Simulation summary

YPSe4 (P-1), at 0.5 GPa by MACE-MPA-0+D3(BJ) (machine-learned potential) → atomic volume 25 Å^3/atom
Ga$_2$AlBP$_4$ (Amm2), -3% uniaxial strain along [010] by GFN1-xTB (tight binding) → atomic volume 19 Å^3/atom
ZnGa2STeSe2 (P1) by DFT (PBEsol) → atomic volume 24 Å^3/atom
SiBr$_4$ (I-42m), at 2 GPa by HSE06+D3 → atomic volume 30 Å^3/atom [measured: SiBr4 (P21/c) at ambient pressure: volume 33.91 Å³/atom (147 K, diffraction)]